Formula  System  Functional  Work function Φ [eV]  experiment
orthorhombic WTe2  2D sheet, 2-layer stack  LDA  4.65  WTe2 (Pmn21): work function 4.9 eV ((001) face, laser ARPES)